{"compound": "alpha-Tl", "method": "r2SCAN+D3(BJ)", "elastic constant C13 [GPa]": 29.63, "elastic constant C33 [GPa]": 63.13, "elastic constant C44 [GPa]": 8.72, "Poisson's ratio (Hill average)": 0.433, "measured": "C13 29 GPa (single crystal, 300 K), C33 52.91 GPa (alpha, hcp, single crystal, 295 K, adiabatic), C44 7.26 GPa (hexagonal, single crystal, 300 K, adiabatic), Poisson's ratio 0.45 (polycrystal, 295 K)"}
{"compound": "MoO12W3", "space_group": "Amm2", "system": "uniaxial strain ∥ [010]: +1.2%", "method": "PBE0@PBE", "calculated band gap [eV]": 2.59}
{"compound": "N2PbTi", "space_group": "P4/nmm", "system": "biaxially strained by -3.6% in the (100) plane", "method": "B3LYP", "calculated band gap [eV]": 1.23}
{"compound": "CDyRh3", "space_group": "Pm-3m", "method": "DFT-PBEsol", "density of states within about 0.2 eV of the Fermi level [states/eV per atom]": 1.924, "spin polarisation near the Fermi level [%]": -89.62, "largest spin moment on one atom [μB]": 4.832}